DFT results

- L21 TiRu<sub>2</sub>Al(110), d<sub>slab</sub> = 8.5 Å: r2SCAN+SOC D(E) averaged from about 0.2 eV below to about 0.2 eV above E<sub>F</sub> 0.626 states/eV per atom
- Al2PAs [Pm]: DFT (r2SCAN) a-axis length 6.825 Å, unit cell dimension b 3.941 Å, unit-cell edge length c 9.650 Å, conventional unit-cell parameter β 90.02 °
- B2 RuAl, neutral vacant Ru site, 32-atom supercell, Al-rich conditions: MACE-MPA-0 (machine-learned potential) E<sub>f</sub> 0.06 eV
- K<sub>3</sub>P [#194]: DFT (PBE) calculated energy gap 0.21 eV
- YNbO<sub>4</sub>(001) [#13], d<sub>slab</sub> = 5.3 Å: HSE06@PBE calculated energy gap 6.04 eV; vs lab value: bulk YNbO4 (C2/c): band gap 4.1 eV (powder, absorption edge and luminescence excitation)
- rock-salt SrO [Fm-3m]: rigid-ion Morse (force field) atomic volume 17.0 Å³/atom; vs lab value: volume 14.99 Å³/atom (diffraction)
- In<sub>2</sub>GaN<sub>3</sub> [#156], neutral vacant N site (site 2 of 6), 36 atoms/cell: DFT-LDA average nearest-neighbor outward relaxation at the defect site -0.106 Å, largest atomic shift in the host crystal 0.131 Å
- CuBiSCl<sub>2</sub> [#63], Zn atom occupying a Cu lattice site, 16.7% Zn substitution: r2SCAN+D3(BJ) calculated widest gap in the density of states around E<sub>F</sub> 0.556 eV, calculated gap between the highest occupied and lowest unoccupied levels 0.000 eV; vs lab value: CuBiSCl2 (Cmcm): optical gap 1.25 eV (at an unstated temperature, by diffuse reflectance, on a polycrystalline sample)
- BaSnS2 [P21/c]: DFT (r2SCAN) atomic volume 29.6 Å³/atom; vs lab value: volume 28.57 Å³/atom (diffraction)
- ordered Cs<sub>0.5</sub>Rb<sub>1.5</sub>Se<sub>3</sub> [#8]: DFT (PBEsol) mean Rb–neighbor distance (7 nearest neighbors) 3.505 Å, mean Cs–neighbor distance (7 nearest neighbors) 3.566 Å
- TiTaGe2 [Amm2], (010) surface, 4.5 Å film: PET-OMat-S (machine-learned potential) (remark: doubtful) specific surface energy 1.39 J/m²
- InGa3Sb4 [P-43m]: DFT (PBEsol) (remark: doubtful) Voigt–Reuss–Hill shear modulus 16.74 GPa, VRH Young's modulus 45.09 GPa, frequency of the highest optical mode at Γ in the computed cell 199.5 cm^-1, VRH Poisson's ratio 0.347, estimated Vickers hardness (empirical correlation) 2.528 GPa, longitudinal wave velocity of the polycrystalline aggregate 3.569 km s⁻¹
- alpha-cristobalite SiO<sub>2</sub> [#96]: MACE-MPA-0 (machine-learned potential) atomic volume 15.5 Å³/atom; vs lab value: volume 14.11 Å³/atom (10 K, diffraction)
- ordered Sc<sub>0.25</sub>In<sub>0.75</sub>N [#215], As atom occupying a N lattice site, 1 of 16 replaced: DFT (PBEsol) a-axis length 5.012 Å, average distance from the impurity site to the 4 nearest atoms 2.518 Å, atomic volume change ΔΩ/Ω<sub>0</sub> 3.749 %
- NiPt<sub>3</sub>O<sub>8</sub> [#164]: rev-vdW-DF2 ρ 9.436 g/cm³, average nearest-neighbor distance ⟨d<sub>NN</sub>⟩ 1.972 Å, a-axis length 6.141 Å, unit-cell edge length c 4.159 Å, mean Ni–neighbor distance (6 nearest neighbors) 1.931 Å, mean Pt–neighbor distance (6 nearest neighbors) 2.035 Å
- TaW<sub>3</sub>(110) [#225], d<sub>slab</sub> = 4.5 Å: PET-OMat-S (machine-learned potential) specific surface energy 2.90 J/m²
- ScHfSi [#194]: DFT (PBEsol) a-axis length 4.662 Å, unit-cell edge length c 5.738 Å
- Al<sub>3</sub>PAsSb [#156], S atom occupying a P lattice site, 1 of 4 replaced: PBE0 (remark: doubtful) net μ<sub>spin</sub> per cell 0.500 μ_B, largest single-site spin moment (m<sub>max</sub>) 0.007 μ_B
- Pb5S3SeTe [R3m], Bi substituting for Pb (site 1 of 5), 1 in 20: PET-MAD-S 1.6 (machine-learned potential) substitution energy E<sub>sub</sub> 1.08 eV
- In3AlN4 [P3m1], (11-20) surface, 6.9 Å film: CHGNet 0.3.0 (machine-learned potential) specific surface energy 0.71 J/m²
- WMo<sub>2</sub>S<sub>2</sub>Se<sub>4</sub> [#8], 2D sheet, layer number N = 1: optB88-vdW hole eff. mass (directional harmonic avg.) 0.599 m₀
- fcc Cu: DFT (PBEsol) D(E) averaged from about 0.4 eV below to about 0.4 eV above E<sub>F</sub> 0.328 states/eV per atom, isotropically averaged Drude plasma energy 9.081 eV, direction-averaged ρλ 6.556 10⁻¹⁶ Ω m²; vs lab value: plasma energy 9.3 eV (optical constants)
- Hf2ZrS3 [R32]: optB88-vdW (remark: doubtful: it includes the strain energy of another functional's geometry) excess enthalpy over a mechanical mixture of P-6m2 HfS and P-6m2 ZrS -8.529 meV per atom
- ordered Rb<sub>0.5</sub>K<sub>0.5</sub>Cl(110) [#123], d<sub>slab</sub> = 19.7 Å: DFT (PBE) E<sub>vac</sub> − E<sub>VBM</sub> 6.06 eV